- Heusler Ni2MnSb: WC magnetic moment 1.00 Bohr magnetons per atom; vs measured: saturation moment per atom = 0.925 μB (low-temperature magnetization)
- VAu4 (I4/m), -2.4% biaxial strain in the (110) plane: DFT-PBE (remark: doubtful) strain-induced change in total energy 9.798 meV per atom
- SrBiO2I (Cmcm), -1% uniaxial strain along [100]: PBEsol+D3 hole effective mass (harmonic mean over directions) 1.671 m₀, strain-induced change in total energy 0.704 meV per atom, σ (uniaxial, tension positive) -1.032 GPa
- perovskite SrVO3, -1.5% biaxial strain in the (110) plane, other dimensions held: PET-OMat-S (machine-learned potential) strain-induced change in total energy 6.589 meV per atom, mean biaxial stress (tension positive) -6.155 GPa
- Pb2SSe, nanosheet: HSE06@PBE (remark: doubtful: the k-points may have missed a band edge, or a crossing of bands) theoretical bandgap energy 1.37 eV
- 2H-tungsten(IV) selenide (P63/mmc), +1% biaxial strain in the (0001) plane: PBE+D3(BJ) cell volume per atom 20.2 Å^3/atom; vs measured: unstrained WSe2 (P63/mmc): volume = 20.15 Å³/atom (diffraction)
- Mg4VN4 (P-43m), +2.4% biaxial strain in the (001) plane: r²SCAN+rVV10 magnetic moment 0.11 Bohr magnetons per atom
- CuGe3Te4 (Cmmm), +1.6% uniaxial strain along [001]: DFT-PBE longest Ge–X distance (X = first-shell neighbor) 3.018 Å, ⟨ε⊥⟩ -0.445 %
- TiMo (Pm-3m): revPBE electronic density of states near the Fermi level (within about 0.2 eV) 1.765 states/eV per atom, mean magnitude of the group velocity on the Fermi surface 4.104 10⁵ m/s
- Sc5B2N7 (C2/m): DFT-PBE theoretical minimum direct energy gap 0.963 eV
- NaNbSe2 (P63/mmc): DFT (r2SCAN) cell volume per atom 20.5 Å^3/atom; vs measured: volume = 20.10 Å³/atom (diffraction)
- SrCdO2 (P4/mmm): DFT-PBEsol theoretical density 6.181 g/cc, average nearest-neighbor distance ⟨dNN⟩ 2.305 Å, unit-cell parameter a 4.326 Å, unit-cell edge length c 3.331 Å, mean distance d_avg of the 4 nearest atoms from the Cd site 2.163 Å
- ScGaAl2N4 (P-42m), at 10 GPa: hybrid DFT (HSE06) theoretical minimum direct energy gap 4.895 eV
- Cu2TlInSe4 (I-4), -1.2% uniaxial strain along [001]: PET-OMAD-S (machine-learned potential) strain-induced change in total energy 0.338 meV per atom, σ (uniaxial, tension positive) -0.349 GPa
- SiO2 (Pna21), +0.75% shear strain between [100] and [010]: hybrid DFT (HSE06) theoretical bandgap energy 7.42 eV; vs measured: unstrained SiO2 (phase not stated): band gap = 9.0 eV (300 K)
- AlB2-type YB2 (P6/mmm), -2% biaxial strain in the (0001) plane: PET-MAD-S 1.6 (machine-learned potential) lowest zone-center optical phonon frequency (negative if imaginary) 320.8 1/cm